Simulation summary

r2SCAN run on orthorhombic RaPdO2 in #63, neutral v_Pd defect, 32-atom cell finished: mean radial shift ⟨Δr⟩ of the defect's first neighbours (negative if inward) = 0.385 Å, max. displacement of host atoms = 0.430 Å
HISS+SOC run on rhombohedral BaPtGa2 in #166, (11-20)-oriented surface, 6.4 Å film (remark: doubtful: it includes the strain energy of another functional's geometry) finished: γ_surf = 0.9 J/m²
LDA run on SnHgS2 in P-1, (100) surface, 3.7 Å film finished: density of states N(E) averaged over approximately E_F ± 0.2 eV = 0.315 states/eV per atom
mTASK run on rhombohedral Ba2LaRuO6 in #148 finished: highest spin magnetic moment among all atomic sites = 2.260 Bohr magnetons [measured: Ba2LaRuO6 (P-1): ordered moment = 1.96 μB (powder, for Ru, neutron diffraction)]
r2SCAN run on Ni3Cd4 in I4/mmm finished: average volume per atom = 16 Å3/atom
r2SCAN run on tetragonal Sr2NiTaO6 in #87, neutral v_O defect (6-fold site), 40-atom cell, from the pure elements finished: ΔE_f = 2.3 eV
r2SCAN run on Pd5SnSe in P4/mmm, neutral Se vacancy, 28-atom cell, from the pure elements finished: ΔE_f = 1.5 eV
PET-OMAD-S (machine-learned potential) run on BaMg5Au2 in Immm finished: min. optical phonon freq. at Γ (imag. as negative) = 63.46 1/cm
r2SCAN run on cubic Sn4Ge3C in #215 finished: formation energy per atom = 0.4 eV per atom
r2SCAN run on tetragonal Ba4RhO6 in #139, La_Ba defect (6-fold site), 1 in 12 finished: density of states N(E) averaged over approximately E_F ± 0.4 eV = 0.293 states/eV per atom
r2SCAN run on rhombohedral Sr3La4O9 in #146, neutral Sr_La defect (site 2 of 4), 32-atom cell finished: total spin magnetic moment of the cell = 1 Bohr magnetons, highest spin magnetic moment among all atomic sites = 0.144 Bohr magnetons
r²SCAN+SOC run on tetragonal Pd12Zn3Bi in #123, neutral v_Pd defect (site 2 of 5), 32-atom cell, from the pure elements (remark: doubtful: it includes the strain energy of another functional's geometry) finished: ΔE_f = 0.6 eV
LDA run on triclinic RbAuI4O12 in #1, neutral Au_i defect, 36-atom cell finished: total spin magnetic moment of the cell = 1 Bohr magnetons, highest spin magnetic moment among all atomic sites = 0.468 Bohr magnetons
r2SCAN run on orthorhombic NbCuSn in #62, (0 0 1)-oriented surface, 11.8 Å film finished: density of states N(E) averaged over approximately E_F ± 0.2 eV = 0.475 states/eV per atom
optPBE-vdW run on rhombohedral MgZr3 in #166 finished: density of states N(E) averaged over approximately E_F ± 0.2 eV = 1.193 states/eV per atom, average v_F = 3.510 10⁵ m/s
BLYP run on hexagonal Sc2NbB6 in #191 finished: average volume per atom = 10 Å3/atom
r2SCAN run on monoclinic Cd4ZnSeTe4 in #8, (0 1 0)-oriented surface, 6.7 Å film finished: valence band maximum below the vacuum level = 5.6 eV
HSE06 run on Ba2Zn6In in P-3m1 finished: computed bandgap = 0.0 eV
HSE06 run on orthorhombic Mg2CdS3 in #43 finished: cell length a = 8.108 Å, cell parameter along the b axis = 24.32 Å, c = 11.47 Å, density ρ = 3.021 g/cc, average nearest-neighbour interatomic distance = 2.465 Å, minimum nearest-neighbour distance = 2.445 Å
r²SCAN+D3(BJ)+SOC run on Hg3Zn4Te7 in P1, Cd substituting for Hg (site 1 of 3), 1 in 6 (remark: doubtful: it includes the strain energy of another functional's geometry) finished: energy of substitution = -0.6 eV
PBEsol+SOC run on trigonal Cr2PdTe6 in #162, 2D sheet, 1 layer finished: magnetic moment per atom = 0.6 μB/atom
r²SCAN+SOC run on triclinic HfTa2Nb5N8 in #1, neutral v_N defect (site 2 of 8), 32-atom cell, from the pure elements (remark: doubtful: it includes the strain energy of another functional's geometry) finished: ΔE_f = 3.0 eV
r2SCAN run on IrPt in P4/nmm, Rh substituting for Ir, 1 in 16 (remark: doubtful: the average over energy may be far from the value at the Fermi level itself, and can even change the other way) finished: density of states N(E) averaged over approximately E_F ± 0.4 eV = 1.108 states/eV per atom
MACE-MPA-0 (machine-learned potential) run on Nb3Cu2 in I4/mmm, W substituting for Nb (next to 2 Cu and 12 Nb), 1 in 15 finished: energy of substitution = -0.1 eV